How well do first-principles methods describe Heusler Co2TiSn?

Formation energy. Calculations give -0.452 eV/atom with PBE0, -0.365 eV/atom with MACE-MPA-0 (machine-learned potential), -0.215 eV/atom with LAK, -0.233 eV/atom with BLYP, -0.426 eV/atom with PBEsol, -0.431 eV/atom with PBE+D3, -0.44 eV/atom with LDA, -0.315 eV/atom with B3LYP, -0.344 eV/atom with revPBE, -0.426 eV/atom with HSE06, -0.384 eV/atom with rev-vdW-DF2, -0.373 eV/atom with r2SCAN, -0.366 eV/atom with PBE and -0.336 eV/atom with rVV10. Measurements give -154 kJ/mol, or -0.398 eV/atom (formation enthalpy, powder, 298 K, high-temperature direct synthesis calorimetry).

Density. Calculations give 8.59 g/cm³ with r2SCAN+rVV10, 9.012 g/cm³ with LDA, 8.5 g/cm³ with r2SCAN, 8.37 g/cm³ with PBE and 8.726 g/cm³ with PBEsol. Measurements give 8.49 g/cm³ (AlCu2Mn type, X-ray density).

Net moment. Calculations give 0.5 μB/atom with rVV10, 0.5 μB/atom with revPBE+D3, 0.5 μB/atom with r2SCANh, 0.505 μB/atom with HSE06, 0.5 μB/atom with PBE0, 0.413 μB/atom with LDA, 0.5 μB/atom with PBE, 0.5 μB/atom with BLYP, 0.5 μB/atom with HSEsol, 0.5 μB/atom with PBE+D3, 0.5 μB/atom with r2SCAN, 0.496 μB/atom with WC, 0.496 μB/atom with PBEsol and 0.5 μB/atom with optB86b-vdW. Measurements give 0.492 μB/atom (at 5 K, by SQUID magnetometry, on a polycrystal), 0.482 μB (saturation moment per atom, at 4.2 or 5 K), 0.49 μB (saturation moment per atom, full Heusler) and 0.4925 μB (saturation moment per atom, L2_1 Heusler, 5 K, SQUID magnetometry).